Calculated properties

GW (G0W0@r2SCAN) run on WZ indium phosphide, -1.5% equibiaxial strain in (10-10) finished: calculated band gap = 1.52 eV; vs measured: InP (P63mc): band gap = 1.42 eV (nanostructure, 300 K, photoluminescence)
MS2 run on MoCr2Al (space group Fm-3m) (remark: doubtful) finished: calculated band gap = 0.00 eV
HISS run on V6IrGe (space group Pm-3) finished: calculated band gap = 0.00 eV
SCAN run on MgAgAs-type TiPtGe, uniaxial [111] strain of +2% finished: calculated band gap = 1.10 eV
mBJ run on HfTi2SiO8 (space group Imm2) finished: calculated band gap = 3.00 eV
HISS run on SnGe6Si (space group P3m1) finished: calculated band gap = 0.29 eV
HISS run on Sr6AsN (space group C2/m), uniaxial [100] strain of -3% finished: calculated band gap = 0.00 eV
hybrid DFT (HSE06) run on ordered Hg0.5Cd0.5S (space group Cm), using the HgZnS2 cell parameters (remark: doubtful: this method may have relaxed the cell to another structure than the given one) finished: calculated band gap = 1.40 eV